Computed values

| Crystal | Space group | Case | measured | Method | Remark | Volume [Å³ per atom] |
|---|---|---|---|---|---|---|
| Fe2O3 | R-3c | - | Fe2O3 (C2/c): volume = 10.07 Å³/atom (293 K, diffraction) | LDA | not the ground state | 8.2 |
| demicheleite-(Br) (BiSBr) | Pnma | +3% biaxial strain in the (100) plane | unstrained BiSBr (Pnma): volume = 26.00 Å³/atom (diffraction) | PBE+D3 | - | 28.7 |
| stishovite (SiO2) | - | at 2.5 GPa | SiO2 (P42/mnm) at ambient pressure: volume = 7.77 Å³/atom (300 K, diffraction) | rVV10 | - | 8.1 |
| GaAlP2 | P-4m2 | - | - | LDA | - | 20.0 |
| YSc2AlN4 | Cm | ordered Cm structure with 46% unlike-atom pairs | - | PET-OMAD-S (machine-learned potential) | - | 11.4 |
| Au2SbBi | P4/mmm | - | - | rev-vdW-DF2 | - | 24.6 |
| Ge5SnSiC5 | Pm | -1% uniaxial strain parallel to [010] | - | MACE-MPA-0 (machine-learned potential) | - | 14.5 |
| Pb2SeTe | R-3m | - | - | r²SCAN+rVV10 | - | 31.4 |